{"compound": "TiMn2 Laves phase", "experiment": "volume 13.27 Å³/atom (diffraction)", "method": "HSEsol", "cell volume per atom [Å^3/atom]": 15.9}